crystal & symmetry & system & method & result & observed \\
\hline
ordered PtS0.5Te0.5 & R3m, rhombohedral & 2D sheet, 1L & PBE+D3(BJ) & cleavage energy E_cl 0.98 J m⁻² & - \\
wurtzite ZnSe & P63mc & - & PET-MAD-S 1.6+D3(BJ) (machine-learned potential) & volume 22.4 Å3/atom & volume = 22.39 Å³/atom (diffraction) \\
Pb4Pd & Ccce, orthorhombic & - & PBE & volume 29.2 Å3/atom & - \\
ordered Ta0.5Nb0.5P & Pc, monoclinic & - & PBEsol & lattice parameter along the a axis 4.689 angstrom; lattice constant b 4.691 angstrom; c 6.104 angstrom; theoretical density 8.998 g/cm³; mean nearest-neighbor separation 2.512 angstrom; angle β between the conventional lattice vectors a and c 112.6 deg & - \\